Simulation summary

r2SCAN+SOC predicts that Sc<sub>La</sub> in La<sub>3</sub>TiBi<sub>5</sub> [P6<sub>3</sub>/mcm] (substituted fraction x = 1/12) (remark: doubtful: it includes the strain energy of another functional's geometry) has a substitution energy E<sub>sub</sub> of 1.63 eV.
GGA-PBEsol predicts that Sn<sub>Sb</sub> (next to 6 Zr) in HfZrBiSb [P-3m1] (substituted fraction x = 1/8) has a substitution energy E<sub>sub</sub> of 0.48 eV.
Experimentally, undoped TaNO (P21/c) has a band gap of 2.5 eV. HSE gives Ru<sub>Ta</sub> in baddeleyite-type TaNO (substituted fraction x = 1/8) (remark: doubtful) a calculated widest band gap in the vicinity of the Fermi level of 1.549 eV.
r2SCAN+D3(BJ) predicts that the (11-20) surface of FrYO<sub>2</sub> [P6<sub>3</sub>/mmc] (7.1 Å thick film) has a surface formation energy of 0.73 J m⁻².
B3PW91 predicts that a neutral missing Sb atom (next to 8 Cs and 3 Rb) in KRbCs₄Sb₂ [P6̄m2, #187] (32-atom simulation cell) has a largest on-site spin moment of 0.009 Bohr magnetons.
Experiment gives Ga2PAs (alloy, F-43m) a band gap of 2.0 eV (300 K). GGA-PBEsol gives Ga<sub>2</sub>PAs [Cm] a calculated widest band gap in the vicinity of the Fermi level of 0.899 eV and a calculated highest occupied to lowest unoccupied eigenvalue gap of 0.899 eV.
HSE gives N<sub>O</sub> (3-fold site) in BaV<sub>3</sub>O<sub>8</sub> [R-3] (substituted fraction x = 1/24) a cell spin magnetic moment of 2 Bohr magnetons and a largest on-site spin moment of 0.823 Bohr magnetons.
HISS predicts that ScZrGe [P4/nmm] has a calculated electronic band gap of 0.00 eV.
GGA-PBEsol gives a neutral Si vacancy in NbRh5Si [P4/mmm] (28-atom cell, from the pure elements) an E<sub>f</sub> of 4.77 eV.
r²SCAN predicts that SrLaPt<sub>2</sub>P<sub>2</sub> [P-3m1] has an electronic DOS in a window of about ±0.4 eV centered on the Fermi energy of 0.285 states/eV per atom.
rev-vdW-DF2 predicts that Li<sub>3</sub>AcAsP [C2/m] (remark: doubtful: it includes the strain energy of another functional's geometry) has a heat of formation of -1.02 eV/atom.
AM05 gives the (11-20) surface of KCaSbI<sub>6</sub> [P312] (7.8 Å thick film) a VBM depth below vacuum of 6.07 eV.
r²SCAN gives In<sub>Al</sub> in β-Mn-type Mo<sub>3</sub>Al<sub>2</sub>C (substituted fraction x = 1/8) an electronic DOS in a window of about ±0.4 eV centered on the Fermi energy of 0.618 states/eV per atom.
SevenNet-0+D3(BJ) (machine-learned potential) gives Na<sub>Zn</sub> in ilmenite-type zinc metastannate [R-3] (substituted fraction x = 1/8) a substitution energy E<sub>sub</sub> of 0.28 eV.
TASK predicts that Sn<sub>P</sub> in MgGeP<sub>2</sub> (magnesium germanium phosphide) [I-42d] (substituted fraction x = 1/16) has a cell spin magnetic moment of 0.997 Bohr magnetons and a largest on-site spin moment of 0.378 Bohr magnetons.
r2SCAN+SOC predicts that Li substituting for Cu in SrNiCuGa [R3m] (1 in 8) (remark: doubtful: it includes the strain energy of another functional's geometry) has a substitution energy E<sub>sub</sub> of 0.18 eV.
HISS gives the (110) surface of Sc4Zr [I4/m] (5.1 Å film) an electronic DOS in a window of about ±0.2 eV centered on the Fermi energy of 1.462 states/eV per atom.
In the lab, Tl2Au4S3 (phase not stated) shows a band gap of 1.63 eV (direct). r2SCAN+rVV10 predicts that Tl2Au4S3 [Pmmn] has a calculated widest band gap in the vicinity of the Fermi level of 1.253 eV and a calculated highest occupied to lowest unoccupied eigenvalue gap of 1.253 eV.
r2SCAN+SOC gives neutral Ag<sub>La</sub> in La<sub>2</sub>Rh<sub>4</sub>AgAs<sub>3</sub> [P-4m2] (30 atoms/cell) an electronic DOS in a window of about ±0.4 eV centered on the Fermi energy of 0.512 states/eV per atom.
r2SCAN+SOC predicts that the (100) surface of Ca<sub>2</sub>Pd<sub>2</sub>Ag [Immm] (8.9 Å thick film) has a WF of 3.25 eV.
HSE predicts that the (100) surface of KScRu<sub>2</sub>O<sub>6</sub> [Imm2] (11.3 Å thick film) (remark: doubtful) has an electron affinity of 4.96 eV.
GGA-PBEsol gives a neutral Ir vacancy (site 1 of 3) in Sr2Ir4InGe3 [P-4m2] (30-atom cell, from the pure elements) an E<sub>f</sub> of 1.39 eV.
HSE predicts that Cd<sub>5</sub>OS<sub>4</sub> [I-4m2] has a lattice parameter along the a axis of 4.082 angstrom, a cell parameter along the c axis of 27.91 angstrom, a density ρ of 5.043 g cm⁻³, an average distance from each atom to its closest neighbor of 2.451 angstrom and a shortest nearest-neighbor distance of 2.257 angstrom.
LDA predicts that the (110) surface of MgNbZn<sub>2</sub> [P4/mmm] (6.2 Å thick film) (remark: doubtful) has an electronic DOS in a window of about ±0.2 eV centered on the Fermi energy of 0.712 states/eV per atom.